Computed values

crystal & symmetry & case & experiment & functional & remark & computed band gap [eV] \\
\hline
sodium carbodiimide (Na$_{2}$CN$_{2}$) & C2/m, no. 12 & - & - & sX-LDA & - & 3.98 \\
NpIr$_{2}$ & R$\bar{3}$m, no. 166 & - & NpIr2 (Fd-3m): band gap = 0 eV (a metal, no gap) & GGA-PBEsol & - & 0.00 \\
Cu$_{2}$Bi$_{2}$O$_{2}$SSe & P4mm, no. 99 & - & BiCuOS0.5Se0.5 (alloy, P4/nmm): band gap = 0.89 eV (infrared diffuse reflectance) & DFT-LDA & - & 0.53 \\
Al$_{3}$BNP$_{3}$ & Cm, no. 8 & biaxially strained by +1% in the (010) plane & - & revM06 & - & 2.27 \\
C$_{32}$H$_{34}$N$_{2}$O$_{2}$Te$_{2}$ & P$\bar{1}$, no. 2 & - & - & r2SCAN+rVV10 & - & 0.53 \\
UCuP$_{2}$ & I4/mmm, no. 139 & biaxially strained by +1.5% in the (001) plane & - & HSE12s & - & 0.00 \\
NiCdF$_{6}$ & R$\bar{3}$, no. 148 & under uniaxial strain of +2% in the [0001] direction & - & r²SCAN & - & 2.01 \\
Ba$_{2}$LaTaO$_{6}$ & C2/m, no. 12 & under uniaxial strain of +1% in the [100] direction & - & MN12-SX & - & 5.20 \\
C$_{7}$H$_{6}$Bi$_{2}$ & P2$_{1}$, no. 4 & - & - & evGW0@PBEsol & - & 2.54 \\
InBAs$_{2}$ & P3m1, no. 156 & constrained to the InBP$_{2}$ lattice & - & HSE & - & 0.00 \\
diniobium pentoxide (Nb$_{2}$O$_{5}$) & Pmma, no. 51 & - & Nb2O5 (phase not stated): band gap = 3.4 eV (approximate) & r²SCAN & - & 1.76 \\
Ti$_{5}$Al$_{11}$ & P4mm, no. 99 & under uniaxial strain of +3.6% in the [110] direction & - & HSEsol & - & 0.00 \\
MnFeRhGe & F$\bar{4}$3m, no. 216 & biaxially strained by -2.4% in the (111) plane & - & HSE & - & 0.00 \\
PtMnO$_{2}$ & R$\bar{3}$m, no. 166 & constrained to the PtCoO$_{2}$ lattice & - & PBEsol+DMFT & - & 0.00 \\
Lu$_{2}$AlSi$_{2}$ & Immm, no. 71 & - & - & HSE & - & 0.00 \\
RhPtAgAl & F$\bar{4}$3m, no. 216 & - & - & HSE & - & 0.00 \\
Cu$_{4}$AlGa$_{2}$BS$_{8}$ & C2, no. 5 & - & - & SCAN+rVV10 & - & 1.74 \\
In$_{6}$GaSb$_{7}$ & R3, no. 146 & - & - & GAM & - & 0.00 \\
MnGa$_{4}$ & Im$\bar{3}$m, no. 229 & - & band gap = 0 eV (a metal, no gap) & r²SCAN & not the ground state & 0.00 \\
YGaN2 & P-3m1 & - & - & HSE & - & 1.31 \\
TlPtF$_{3}$ & Pm$\bar{3}$m, no. 221 & - & - & HSE & - & 0.00 \\
UZn2P2O10 & C2/m & - & - & HISS & - & 5.14 \\
Zr$_{2}$N$_{2}$Te & P$\bar{3}$m1, no. 164 & under uniaxial strain of -0.75% in the [11$\bar{2}$0] direction & - & HSE & - & 0.00 \\
La2Cu2AlGa5 & Amm2 & - & - & HISS & - & 0.00 \\